{"compound": "Sb2Se2Te", "space_group": "R3m", "system": "(0001) plane strained biaxially by -1.5%", "method": "LAK", "computed minimum direct energy gap [eV]": 0.460}
{"compound": "Zr2TiNbC2Si2", "space_group": "Pmm2", "system": "+1.6% biaxial strain in the (010) plane", "method": "r2SCAN meta-GGA", "DOS near E_F (about ±0.2 eV) [states/eV per atom]": 0.497, "energy difference ΔE with respect to the unstrained lattice [meV atom⁻¹]": 7.124, "mean biaxial stress (tension positive) [GPa]": 4.553}
{"compound": "ZnSnO3", "space_group": "R3c", "method": "DFT-LDA", "remark": "doubtful", "average electronic part of the relative permittivity": 5.239, "n_avg (long-wavelength limit, mean over directions)": 2.289}
{"compound": "ordered Sc2Se1.5Te1.5", "space_group": "P2/m", "method": "PBE+D3(BJ)", "computed bandgap energy [eV]": 0.36}
{"compound": "zinc-blende GaN", "measured": "GaN (P63mc): volume = 11.52 Å³/atom (diffraction)", "method": "PBE+D3(BJ)+SOC", "average volume per atom [A^3/atom]": 11.6}
{"compound": "ScBiAl2O6", "space_group": "R3", "system": "+0.8% strain applied along the [0001] axis", "method": "DFT (PBE)", "hole effective mass (harmonic mean over directions) [m₀]": 1.731, "energy difference ΔE with respect to the unstrained lattice [meV atom⁻¹]": 0.347, "uniaxial stress (+ tensile, − compressive) [GPa]": 1.652}
{"compound": "1T'-TaTe2", "space_group": "C2/m", "system": "(001) plane strained biaxially by -0.5%", "method": "rev-vdW-DF2", "DOS near E_F (about ±0.2 eV) [states/eV per atom]": 0.370, "energy difference ΔE with respect to the unstrained lattice [meV atom⁻¹]": 0.436, "mean biaxial stress (tension positive) [GPa]": -0.536}
{"compound": "InBr", "space_group": "Cmcm", "system": "+2% uniaxial strain along [100]", "method": "rev-vdW-DF2", "lowest ω_opt(Γ) (< 0 if imaginary) [1/cm]": 23.15}
{"compound": "Sc2O3", "space_group": "C2/m", "system": "lattice fixed to that of In2O3", "measured": "unstrained Sc2O3 (Ia-3): optical gap = 5.65 eV (polycrystal, Tauc analysis of the UV absorption edge)", "method": "HSE06 hybrid DFT", "computed bandgap energy [eV]": 5.58}
{"compound": "WN", "space_group": "P63mc", "method": "r2SCAN meta-GGA", "elastic stiffness constant C13 [GPa]": 255.1, "elastic stiffness constant C33 [GPa]": 685.9, "elastic stiffness constant C44 [GPa]": 63.24, "ν_VRH": 0.401, "polycrystalline longitudinal elastic wave velocity v_l [km s⁻¹]": 5.406, "transverse sound velocity v_t of the polycrystalline aggregate [km s⁻¹]": 2.202}
{"compound": "ordered AgGa0.5Al0.5S2", "space_group": "Aem2", "method": "r²SCAN+rVV10", "remark": "doubtful", "hole effective mass (harmonic mean over directions) [m₀]": 1.056}
{"compound": "NbMoN2", "space_group": "P4/mmm", "method": "MACE-MPA-0 (machine-learned potential)", "remark": "without LO-TO splitting", "ω_max(Γ) [1/cm]": 349}
{"compound": "Sn2SiC", "space_group": "P-6m2", "method": "DFT-LDA", "remark": "doubtful: it relaxed to a cell whose proportions differ from the given one's by over 8%", "enthalpy of formation [eV atom⁻¹]": 1.45}
{"compound": "TiPb2S4Se2", "space_group": "P-3m1", "method": "PBE+D3(BJ)", "DOS near E_F (about ±0.2 eV) [states/eV per atom]": 0.452}
{"compound": "Li2CdSiSe4", "space_group": "I-4", "method": "PET-MAD-S 1.6 (machine-learned potential)", "bulk elastic modulus [GPa]": 35}
{"compound": "ordered Hf0.5Zr0.5O2", "space_group": "Pc", "system": "external pressure of 3 GPa", "method": "PET-OMAD-S (machine-learned potential)", "average volume per atom [A^3/atom]": 11.2}